Simulation summary

In experiments on NaCrS2 (O3-type layered, rhombohedral, R-3m), the ordered moment is 3 μB (for Cr, quoted experimental value). According to DFT-PBEsol, trigonal sodium chromium disulfide (space group #164) has a maximum spin magnetic moment on a single atom of 2.877 μB, a magnetocrystalline anisotropy per atom (positive favours an easy axis over an easy plane) of -0.002 meV per atom, a magnetocrystalline anisotropy energy per unit volume (positive values favor an easy axis) of -0.015 MJ/m³ and a local orbital moment on the most magnetic species of -0.020 μB. Measurements on Na2Co2TeO6 (C2/m) find an ordered moment of 1.83 μB (for Co, 1.6 K, neutron powder diffraction). According to hybrid DFT (HSE06), monoclinic Na$_{2}$Co$_{2}$TeO$_{6}$ (space group #12) has a maximum spin magnetic moment on a single atom of 2.690 μB. According to hybrid DFT (HSE06), orthorhombic CoMnO$_{2}$F$_{2}$ (space group #65) (using the CrMnO$_{2}$F$_{2}$ cell parameters) has a maximum spin magnetic moment on a single atom of 3.522 μB. According to EV93, cubic Fe-Zn compound FeZn$_{6}$ (space group #225) (ε$_{biax}$ = +1% in the (111) plane) (remark: doubtful) has a maximum spin magnetic moment on a single atom of 1.616 μB. At the DFT-PBEsol level, MoIn2SbO8 (space group Cmmm) shows a maximum spin magnetic moment on a single atom of 0.729 μB. According to PBEsol+U, triclinic manganese zinc tungsten oxide MnZn$_{2}$WO$_{6}$ (space group #1) (parallel spin configuration) has a maximum spin magnetic moment on a single atom of 4.050 μB. According to DFT-PBEsol, tetragonal Fe-Ga-Tl compound Fe$_{3}$GaTl$_{2}$ (space group #123) has a maximum spin magnetic moment on a single atom of 2.442 μB, a local orbital moment on the most magnetic species of 0.108 μB, a Voigt–Reuss–Hill shear modulus of 27.96 GPa, a VRH Young's modulus of 76.82 GPa, a single-crystal elastic constant C11 of 128.6 GPa and a single-crystal elastic constant C12 of 106.1 GPa. At the HISS level, BiTl2FeO6 (space group P1) (spins up-up-down) shows a maximum spin magnetic moment on a single atom of 4.076 μB and a ΔE vs. the FM-start solution of -5.920 meV per Fe atom. At the rev-vdW-DF2 level, orthorhombic HoSCl (space group #59) (+1.5% strain applied along the [001] axis) shows a maximum spin magnetic moment on a single atom of 3.744 μB. At the DFT (r2SCAN) level, rhombohedral thallium manganese tin fluoride Tl$_{4}$MnSnF$_{12}$ (space group #166) (under 2 GPa) shows a maximum spin magnetic moment on a single atom of 2.757 μB. According to DFT-PBEsol, rhombohedral AgNi$_{2}$IO$_{6}$ (space group #146) (under biaxial strain of +2% in the (0001) plane, other dimensions fixed) (remark: not the ground state) has a maximum spin magnetic moment on a single atom of 1.542 μB, an energy difference ΔE with respect to the unstrained lattice of 9.610 meV per atom and an average in-plane normal stress (+ tensile, − compressive) of 6.366 GPa. At the HSE06+D3(BJ) level, monoclinic bismuth vanadium selenide BiVSe$_{4}$ (space group #12) shows a maximum spin magnetic moment on a single atom of 1.649 μB. At the PBEsol+U+SOC level, rhombohedral dysprosium cesium selenide DyCsSe$_{2}$ (space group #166) (using the DyTlSe$_{2}$ cell parameters) shows a maximum spin magnetic moment on a single atom of 4.853 μB and a highest atom-resolved orbital moment m$_{L}$ in absolute value of 1.364 μB. According to PBEsol+SOC, monoclinic gadolinium oxide GdO$_{2}$ (space group #12) has a maximum spin magnetic moment on a single atom of 6.734 μB and a highest atom-resolved orbital moment m$_{L}$ in absolute value of 0.015 μB. At the GAM level, monoclinic silver nickel iodide AgNiI$_{4}$ (space group #5) ([010], [100] shear strain component = +3%) shows a maximum spin magnetic moment on a single atom of 1.157 μB. In the lab, unstrained NiMoO4 (C2/m) shows an ordered moment of 1.45 μB (for Ni, 1.5 K, neutron powder diffraction). According to hybrid DFT (HSE06), wolframite-type nickel molybdate (-0.8% strain applied along the [010] axis) has a maximum spin magnetic moment on a single atom of 1.730 μB, an energy difference ΔE with respect to the unstrained lattice of 0.311 meV per atom and a σ (uniaxial, tension positive) of -1.400 GPa. According to r2SCAN+rVV10, tetragonal Pb$_{4}$MnSe$_{2}$Te$_{3}$ (space group #107) (ε$_{biax}$ = +2.4% in the (001) plane) (remark: not the ground state) has a maximum spin magnetic moment on a single atom of 4.589 μB, an energy difference ΔE with respect to the unstrained lattice of 12.62 meV per atom and an average in-plane normal stress (+ tensile, − compressive) of 2.596 GPa. According to TM, orthorhombic Ba$_{2}$VO$_{3}$H (space group #71) (under 12 GPa) has a maximum spin magnetic moment on a single atom of 1.558 μB. At the DFT (r2SCAN) level, rhombohedral vanadium indium aluminum oxide VIn$_{2}$AlO$_{6}$ (space group #146) shows a maximum spin magnetic moment on a single atom of 1.844 μB. At the optPBE-vdW level, trigonal strontium cobalt palladium oxide SrCoPdO$_{6}$ (space group #162) (+2% strain applied along the [0001] axis) shows a maximum spin magnetic moment on a single atom of 1.100 μB. According to hybrid DFT (HSE06), Sr2YFe3O9 (space group P-3m1) has a maximum spin magnetic moment on a single atom of 3.920 μB. According to DD-r2SCANH, trigonal Ca$_{3}$HfTiMnO$_{9}$ (space group #156) has a maximum spin magnetic moment on a single atom of 2.856 μB. At the DFT (r2SCAN) level, cubic barium uranium manganese sulfide Ba$_{2}$UMnS$_{6}$ (space group #225) (uniaxial [110] strain of +1.5%, laterally clamped) shows a maximum spin magnetic moment on a single atom of 4.189 μB, an energy difference ΔE with respect to the unstrained lattice of 1.598 meV per atom and a σ (uniaxial, tension positive) of 1.413 GPa. Experiment gives Ca3Co2O6 (R-3c) an ordered moment of 5.25 μB (trigonal, single crystal, for Co, magnetometry). At the hybrid DFT (HSE06) level, Ca3Co2O6 (space group R-3c) shows a maximum spin magnetic moment on a single atom of 3.030 μB. According to r2SCAN+SOC, CrPt2In (space group P4/mmm) has a maximum spin magnetic moment on a single atom of 3.753 μB and a highest atom-resolved orbital moment m$_{L}$ in absolute value of 0.038 μB. According to hybrid DFT (HSE06), monoclinic lanthanum vanadium oxide LaV$_{2}$O$_{6}$ (space group #12) (ε$_{biax}$ = -1.5% in the (010) plane) has a maximum spin magnetic moment on a single atom of 0.565 μB. At the hybrid DFT (HSE06) level, CeAg3As2 (space group P-3m1, No. 164) (at the lattice parameters of CeAg3Sb2) shows a maximum spin magnetic moment on a single atom of 0.991 μB. At the hybrid DFT (HSE06) level, cubic molybdenum manganese gallium selenide Mo$_{4}$MnGaSe$_{8}$ (space group #216) shows a maximum spin magnetic moment on a single atom of 3.866 μB. According to BEEF-vdW, monoclinic Sr$_{2}$CoB$_{2}$O$_{6}$ (space group #12) (under biaxial strain of +3% in the (001) plane, other dimensions fixed) has a maximum spin magnetic moment on a single atom of 2.606 μB. When unstrained TiMnO3 (R3c) is measured, the ordered moment is 3.9 μB (for Mn, at 2 K, by neutron diffraction). According to DFT (r2SCAN), rhombohedral titanium manganese oxide TiMnO$_{3}$ (space group #161) (ε$_{biax}$ = -0.8% in the (0001) plane) has a maximum spin magnetic moment on a single atom of 4.414 μB, an energy difference ΔE with respect to the unstrained lattice of 1.563 meV per atom and an average in-plane normal stress (+ tensile, − compressive) of -2.860 GPa. At the DFT-PBEsol level, cubic manganese mercury selenide MnHg$_{3}$Se$_{4}$ (space group #215) (↑↓↑↓ spin stacking of (110) planes) shows a maximum spin magnetic moment on a single atom of 4.067 μB and an energy relative to the FM-initialized state of -43.35 meV per Mn atom. According to hybrid DFT (HSE06), TiReS4 (space group P-3m1) (at 1 GPa) has a maximum spin magnetic moment on a single atom of 0.849 μB.